At the PET-OMat-S (machine-learned potential) level, HgZn2Sn3P6 (P-4m2) (-3% biaxial strain in the (001) plane) shows an E_strain of 13.29 meV/atom and a mean biaxial stress (tension positive) of -2.994 GPa.
At the r2SCAN meta-GGA level, YAl4BN6 (P3m1) shows a me* of 1.70 m_0.
At the MACE-MPA-0 (machine-learned potential) level, YNbO4 (P-4m2) (at 4 GPa) shows a volume of 11.5 A^3/atom. Experiment gives YNbO4 (C2/c) at ambient pressure a volume of 12.22 Å³/atom (diffraction).
According to PBE+D3(BJ), AuSbH₄ (Cmmm, no. 65) (4.5 GPa) has a volume of 10.7 A^3/atom.
According to r2SCAN meta-GGA, VTa₃N₄O₄ (Cm, no. 8) (ε_[010] = -1.5%, uniaxial) has a d_max from Ta to its first coordination shell of 2.289 angstrom and an average lateral strain of 0.442 %.
At the r2SCAN+D3(BJ)-ATM level, Al₂O₃ (Pna2₁, no. 33) (remark: doubtful) shows a directionally averaged hole effective mass (harmonic mean) of 4.933 m_0.
According to HSE06 hybrid DFT, ZrPbO₃ (P4mm, no. 99) has a computed bandgap of 3.25 eV.
According to SevenNet-l3i5 (machine-learned potential), SiGe (Pmma) has a lowest zone-centre optic mode frequency (negative when imaginary) of 118.1 cm^-1.
At the DFT (PBE) level, stannite SnMnCu₂Se₄ shows a D_calc of 5.277 g/cm³, a nearest-neighbor distance averaged over all atoms of 2.474 angstrom, a cell length a of 5.806 angstrom, a lattice parameter c of 11.51 angstrom and a mean distance d_avg of the 4 nearest atoms from the Se site of 2.510 angstrom. As measured, it has a density of 5.43 g/cm³ (tetragonal, X-ray density) and a = 5.744 Å (tetragonal).
According to DFT (PBEsol), SnSi₂CGe₂ (Imm2, no. 44) (biaxially strained by +2.4% in the (001) plane, cell otherwise fixed) has a D(E) averaged from about 0.2 eV below to about 0.2 eV above EF of 0.223 states/eV per atom and a mean biaxial stress (tension positive) of 4.186 GPa.
According to DFT-LDA, SnInMn₆ (P6̄m2, no. 187) (remark: not the ground state; doubtful: it includes the strain energy of another functional's geometry) has an E_f of 0.33 eV/atom.
According to r2SCAN+D3(BJ), GeO₂ (P3̄m1, no. 164) (remark: doubtful: it includes the strain energy of another functional's geometry) has an E − E_rutile of 180.1 meV/atom.
At the DFT (PBEsol) level, ZrHfO₄ (I4₁/a, no. 88) shows a polycrystalline shear modulus in the Voigt-Reuss-Hill approximation of 71.58 GPa, an E_Hill of 191.4 GPa, a relative energy E_rel (reference: Pmmn structure) of 0.020 meV/atom and a Poisson's ratio (Voigt–Reuss–Hill average) of 0.337.
According to PBE+D3(BJ), TaHfSe₄ (C2/m, no. 12) has a volume of 22.4 A^3/atom.
According to DFT (PBE), MoWGeSi₃ (Amm2, no. 38) (ε_[010] = -0.75%, uniaxial) has a d_max from Ge to its first coordination shell of 2.677 angstrom and an average lateral strain of 0.107 %.
According to DFT (PBEsol), Ru₂CaPAs (I4mm, no. 107) has a D(E) averaged from about 0.2 eV below to about 0.2 eV above EF of 0.294 states/eV per atom.